Simulation summary

ZrTa3AlC5 (space group R3m), -2.25% uniaxial strain parallel to [0001] | WC | calculated band gap 0.0 eV
MgBi2TiO6 (space group R3) | DFT (LDA) | calculated band gap 2.6 eV
Pb3ZrTi2O9 (space group Pm), shear strain of +4.5% between the [100] and [010] directions | DFT (r2SCAN) | calculated band gap 2.5 eV
CaCl2-type CaBr2 (space group Pnnm), +0.5% uniaxial strain parallel to [010] | HSE06@PBE | calculated band gap 6.0 eV
anatase HfO2 | DFT (PBE) | calculated band gap 4.4 eV; vs experiment: HfO2 (monoclinic, P21/c): band gap 5.7 eV
ε-Ag3Sn (space group Pmmn), (010) in-plane biaxial strain of +1.6% | DFT (PBEsol) | calculated band gap 0.0 eV; vs experiment: unstrained Ag3Sn (Pmmn): band gap 0 eV (a metal, no gap)
fluorite-type CoSi2 (space group Fm-3m), +2.25% shear strain between [110] and [001] | DFT (PBEsol) | calculated band gap 0.0 eV
Sn2NBr, freestanding sheet | DFT (r2SCAN) | calculated band gap 0.8 eV
CuAu-ordered CuInS2, -1% uniaxial strain parallel to [100] | HSE03 | calculated band gap 1.0 eV; vs experiment: unstrained CuInS2 (phase not stated): band gap 1.45 eV (photocathode material)
elpasolite Cs2KInF6 | HSE06@PBE | calculated band gap 7.6 eV
alpha-quartz SiO2 (space group P3221) | GW (G0W0@PBE) | calculated band gap 8.7 eV; vs experiment: band gap 8.9 eV (hexagonal, direct)
AlN (space group F-43m) | HSE06@PBE | calculated band gap 4.6 eV; vs experiment: band gap 5.34 eV (zincblende)
ZrCrN2 (space group R-3m), under 6 GPa | DFT (PBEsol) | calculated band gap 0.0 eV
Hf5S2Se8 (space group P-3m1), +3% biaxial strain in the (0001) plane, other dimensions held | PBE+D3(BJ) | calculated band gap 0.6 eV; vs experiment: unstrained HfS0.4Se1.6 (alloy, CdI2-type layered hexagonal, P-3m1): band gap 1.35 eV (300 K, optical absorption)
In2AlPAs2 (space group Imm2), shear strain of +4.5% between the [010] and [001] directions | GW (G0W0@PBE) | calculated band gap 1.1 eV
Hf2TiWSi8 (space group C222), shear strain of +2.25% between the [001] and [100] directions | DFT (r2SCAN) | calculated band gap 0.0 eV
LiNbO3 (space group C2/m), +1.6% uniaxial strain parallel to [100] | DFT (PBEsol) | calculated band gap 3.6 eV; vs experiment: unstrained LiNbO3 (trigonal, R3c): band gap 4.0 eV
Ga3AlP2As2 (space group Pmm2), +2% strain along the [001] axis, no transverse cell relaxation | HSE06@PBE | calculated band gap 1.7 eV
Zr2AlN MAX phase, (0001) in-plane biaxial strain of +2% | WC | calculated band gap 0.0 eV
AsNbO4 (space group P-1) | DFT (PBEsol) | calculated band gap 2.3 eV
Hg3Ag3P2 (space group Pmmm) | WC | calculated band gap 0.0 eV
Ca3PI3 (space group Pm-3m) | DFT (PBE) | calculated band gap 1.3 eV
Sc2InAlN4 (space group P2/m) | LDA (VWN) | calculated band gap 1.3 eV
zinc-blende GaAs (space group F-43m), -1% biaxial strain in the (001) plane | DFT (LDA) | calculated band gap 0.6 eV; vs experiment: unstrained GaAs (sphalerite, F-43m): band gap 1.42 eV (298 K)